DFT results

AFQMC, under hydrostatic pressure predicts that diaspore (AlO(OH)) [Pnma] (on the r2SCAN structure) (remark: in a supercell of 32 atoms, carried to the infinite crystal by the RPA) has a bulk modulus of 146 GPa. Measurements on it find a bulk modulus of 145.3 GPa (ultrasonics by Haussühl).
LAK predicts that rock-salt RbCl [Fm-3m, no. 225] has a bulk modulus of 21 GPa. Experiment gives it a bulk modulus of 16 GPa (cubic, polycrystal, 293 K).
DFT (LDA) gives ZrSi2 [Cmcm] a bulk modulus of 141 GPa.
optB88-vdW predicts that PbHfO3 [Pbam, no. 55] has a bulk modulus of 135 GPa. When it is measured, the bulk modulus is 142 GPa (orthorhombic perovskite).
PET-OMAD, Reuss's bound at 300 K, on a structure that the potential relaxed and DFT didn't predicts that B1 CaSe has a bulk modulus of 48 GPa. In experiments on CaSe (Fm-3m), the bulk modulus is 51 GPa (equation of state).
PBE0 predicts that zinc-blende BAs has a bulk modulus of 146 GPa. When it is measured, the bulk modulus is 142 GPa (cubic, single crystal).
r2SCAN+D4 gives cubic Laves phase NbCr2 a bulk modulus of 246 GPa. As measured, NbCr2 (Fd-3m) has a bulk modulus of 229.4 GPa (experiment quoted from Chu et al. 1995).
DFT (r2SCAN) gives CeNiC2 [Amm2, no. 38] a bulk modulus of 140 GPa.
r2SCAN+rVV10 predicts that rutile TiO2 has a bulk modulus of 241 GPa. Experiment gives TiO2 (P42/mnm) a bulk modulus of 222 GPa (rutile, K' fixed at 4, high-pressure X-ray diffraction).
r2SCAN+D3 predicts that wurtzite CdSe has a bulk modulus of 54 GPa. Experimentally, CdSe (P63mc) has a bulk modulus of 53 GPa (wurtzite).
BEEF-vdW, Reuss's bound, as under hydrostatic pressure predicts that dreyerite (BiVO4) has a bulk modulus of 100 GPa. In experiments on BiVO4 (C2/c), the bulk modulus is 150 GPa.
DFT (LDA) gives cubic ZrC a bulk modulus of 248 GPa. When it is measured, the bulk modulus is 226 GPa (initial value from lattice parameter compression, shock-based marker pressure scale, high-pressure X-ray diffraction).
vdW-DF2, Reuss's bound, as under hydrostatic pressure gives tetragonal spinel Mn3O4 a bulk modulus of 105 GPa. Measurements on Mn3O4 (I41/amd) find a bulk modulus of 137 GPa (hausmannite, powder, isothermal, pressure derivative assumed 4, static compression).
r2SCAN, Reuss's bound at 300 K predicts that chalcopyrite CuAlS2 has a bulk modulus of 85 GPa. Measurements on it find a bulk modulus of 94 GPa (chalcopyrite).
r2SCAN+D3 gives NaBrO3 [P2_13, no. 198] a bulk modulus of 36 GPa. In experiments on NaBrO3 (P213), the bulk modulus is 30.8 GPa (298 K, adiabatic).
revTPSS gives wurtzite BeO [P63mc] a bulk modulus of 213 GPa. Measurements on it find a bulk modulus of 224.4 GPa (wurtzite, 298 K, adiabatic, Hill average from single-crystal constants, ultrasonic pulse).
B3LYP gives delafossite CoPdO2 [R-3m] a bulk modulus of 210 GPa. When it is measured, the bulk modulus is 224 GPa (3-layer polytype, powder, high-pressure XRD to 10 GPa).
rev-vdW-DF2, Reuss's bound, as under hydrostatic pressure predicts that calcite CaCO3 has a bulk modulus of 76 GPa. Experiment gives CaCO3 (R-3c) a bulk modulus of 67 GPa (powder, synchrotron X-ray diffraction to 1.75 GPa).
rev-vdW-DF2 predicts that BiCuOSe [P4/nmm, no. 129] has a bulk modulus of 81 GPa. In the lab, it shows a bulk modulus of 83 GPa (powder, synchrotron XRD in diamond anvil cell).
PBE+D3 gives orthorhombic perovskite ScAlO3 a bulk modulus of 215 GPa. Experiment gives ScAlO3 (Pnma) a bulk modulus of 232 GPa (orthorhombic perovskite, 298 K).
BEEF-vdW predicts that B2 RuAl [Pm-3m] has a bulk modulus of 200 GPa. Measurements on it find a bulk modulus of 208 GPa (polycrystal, experimental column of Table 8).
r2SCANh gives B2 TiNi a bulk modulus of 157 GPa. In experiments on it, the bulk modulus is 140 GPa (B2).
BEEF-vdW predicts that α-GaN has a bulk modulus of 164 GPa. In the lab, it shows a bulk modulus of 188 GPa (hexagonal).
hybrid DFT (HSE06) gives Tl3AsSe3 [R3m] a bulk modulus of 14 GPa.
r2SCAN+D3 gives Pd [Fm-3m] a bulk modulus of 197 GPa. Measurements on Pd (Fm-3m) find a bulk modulus of 195 GPa.
revPBE+D3, under hydrostatic pressure gives stibnite-type Bi2S3 a bulk modulus of 47 GPa. Experiment gives it a bulk modulus of 38.9 GPa (powder, pressure-volume equation of state).
revPBE+D3 gives α-CsCl [Pm-3m, no. 221] a bulk modulus of 14 GPa. Measurements on CsCl (Pm-3m) find a bulk modulus of 18.2 GPa (CsCl type).
RPBE predicts that ferrosilite (FeSiO3) [Pbca, no. 61] has a bulk modulus of 84 GPa. In experiments on FeSiO3 (Pbca), the bulk modulus is 101 GPa (ferrosilite (orthorhombic pyroxene), single crystal, 298 K, adiabatic).
AFQMC, under hydrostatic pressure gives marshite (CuI) (after r2SCAN+rVV10 structural relaxation) (remark: in a supercell of 8 atoms, carried to the infinite crystal by the RPA) a bulk modulus of 38 GPa. In the lab, CuI (F-43m) shows a bulk modulus of 36.6 GPa (powder, high-pressure neutron diffraction).
DFT (LDA) gives B1 NaF a bulk modulus of 61 GPa. In the lab, NaF (Fm-3m) shows a bulk modulus of 46.5 GPa (rocksalt, 293 K).
optB86b-vdW gives 2H-MoSe2 [P6_3/mmc, no. 194] a bulk modulus of 48 GPa. Experimentally, it has a bulk modulus of 45.7 GPa (2H, high-pressure X-ray diffraction).
DFT (r2SCAN) gives cubic BaF2 [Fm-3m] a bulk modulus of 61 GPa. Measurements on BaF2 (Fm-3m) find a bulk modulus of 58.12 GPa (fluorite, 298 K, adiabatic, pulse superposition).